DFT results

Ba-Mg-Bi compound Ba$_{2}$MgBi$_{2}$ (No. 36) by r2SCAN -> volume per atom 40.5 Å³ per atom
C5H4N2O2 (P21/m), at 1 GPa by PET-OMAD-S+D3(BJ) (machine-learned potential) -> volume per atom 8.8 Å³ per atom; vs observed: C5H4N2O2 (P21/m) at ambient pressure: volume = 10.17 Å³/atom (293 K, diffraction)
Ni2CuSn (Fm-3m) by r2SCAN+rVV10 -> volume per atom 12.8 Å³ per atom; vs observed: volume = 13.05 Å³/atom (diffraction)
iron platinum germanide (Fe$_{6}$PtGe) (No. 123) by PBEsol -> volume per atom 11.9 Å³ per atom